Simulation summary

According to DFT (PBEsol), Na3MnH6 (R-3) (-2.4% biaxial strain in the (11-20) plane) has a largest local magnetic moment (spin contribution) of 1.671 μ_B, an E_strained − E_unstrained of 2.496 meV/atom and a half-trace of the in-plane stress tensor (compression negative) of -1.632 GPa.
At the r2SCAN meta-GGA level, brannerite-type MnV2O6 (C2/m) shows a largest local magnetic moment (spin contribution) of 4.138 μ_B.
At the HSE03 level, triclinic CuSeO3 (P-1, no. 2) (under 6 GPa) (remark: not the ground state) shows a largest local magnetic moment (spin contribution) of 0.752 μ_B. In experiments on CuSeO3 (monoclinic, P21/c) at ambient pressure, the ordered moment is 0.46 μB (for Cu, 1.5 K, neutron diffraction).
According to DFT (PBEsol), tetragonal Ti4NbCo (P4/mmm, no. 123) ([001]–[100] shear strain: +2.25%) (remark: doubtful: two programs disagree under PBEsol) has a largest local magnetic moment (spin contribution) of 0.321 μ_B.
According to HSE03, cubic TiFeNiAl (F-43m, no. 216) (remark: doubtful) has a largest local magnetic moment (spin contribution) of 1.644 μ_B.
At the HSE06 hybrid DFT level, trigonal SrMoF6 (P312, no. 149) (biaxially strained by +1.6% in the (11-20) plane, cell otherwise fixed) shows a largest local magnetic moment (spin contribution) of 1.272 μ_B.
According to rVV10, triclinic MoN2F4 (P-1, no. 2) (under uniaxial strain of -0.8% in the [100] direction) has a largest local magnetic moment (spin contribution) of 1.197 μ_B, an E_strained − E_unstrained of 0.406 meV/atom and a stress along the uniaxial loading direction (positive for tension) of -1.004 GPa.
According to r2SCAN meta-GGA, trigonal Li3GdAs2 (P-3m1, no. 164) has a largest local magnetic moment (spin contribution) of 7.058 μ_B.
According to HSE06 hybrid DFT, Gd2Si2O7 (C2/m) (+1.5% biaxial strain in the (100) plane, other dimensions held) has a largest local magnetic moment (spin contribution) of 6.941 μ_B, an E_strained − E_unstrained of 5.475 meV/atom and a half-trace of the in-plane stress tensor (compression negative) of 4.237 GPa.
At the HLE17 level, monoclinic Cu2NiSiO4 (P2/m, no. 10) (under uniaxial strain of +1.6% in the [001] direction) shows a largest local magnetic moment (spin contribution) of 1.548 μ_B.
According to BLYP, trigonal CoCu2In2 (P3m1, no. 156) (under 8 GPa) (remark: doubtful) has a largest local magnetic moment (spin contribution) of 0.260 μ_B.
At the DFT (PBEsol) level, rhombohedral NiSnF6 (R-3, no. 148) (under 5 GPa) shows a largest local magnetic moment (spin contribution) of 1.678 μ_B.
At the r2SCAN meta-GGA level, monoclinic GeCu2O4 (C2/c, no. 15) (under uniaxial strain of -1.2% in the [100] direction) shows a largest local magnetic moment (spin contribution) of 0.687 μ_B, an E_strained − E_unstrained of 1.283 meV/atom and a stress along the uniaxial loading direction (positive for tension) of -3.142 GPa. When unstrained GeCu2O4 (I41/amd) is measured, the ordered moment is 0.89 μB (for Cu, 2 K, neutron powder diffraction).
According to TASK, AgCuF6 (R-3) (+1.2% biaxial strain in the (11-20) plane) has a largest local magnetic moment (spin contribution) of 0.917 μ_B.
At the r2SCAN meta-GGA level, tetragonal NbVBr6 (I4/mmm, no. 139) shows a largest local magnetic moment (spin contribution) of 2.562 μ_B.
According to r2SCAN+rVV10, Ba3NiO4 (R-3c) (-1.2% uniaxial strain along [11-20]) has a largest local magnetic moment (spin contribution) of 1.371 μ_B.
According to r2SCAN meta-GGA, triclinic MnSnF6 (P-1, no. 2) (lattice fixed to that of CuSnF6) has a largest local magnetic moment (spin contribution) of 4.388 μ_B.
According to DFT-LDA, triclinic AgO2F6 (P-1, no. 2) (under 1 GPa) has a largest local magnetic moment (spin contribution) of 0.405 μ_B.
According to r2SCAN meta-GGA, trigonal BaMoAsO6 (P312, no. 149) has a largest local magnetic moment (spin contribution) of 0.590 μ_B.
At the HSE06 hybrid DFT level, Fr2RhF5 (P4/mmm) shows a largest local magnetic moment (spin contribution) of 0.001 μ_B.
At the HSE12 level, CaVO3 (R3c) (on the lattice of CaNbO3) shows a largest local magnetic moment (spin contribution) of 0.826 μ_B.
At the r2SCAN meta-GGA level, hexagonal VCuNi (P-6m2, no. 187) (lattice fixed to that of VPtNi) (remark: doubtful) shows a largest local magnetic moment (spin contribution) of 0.236 μ_B.
At the r2SCAN-L level, CrIn2SbO8 (Cmmm) shows a largest local magnetic moment (spin contribution) of 1.166 μ_B.
According to PBEsol+U, tetragonal Cs2MoOBr5 (I4mm, no. 107) ((001)-plane biaxial strain: -3%) has a largest local magnetic moment (spin contribution) of 0.957 μ_B.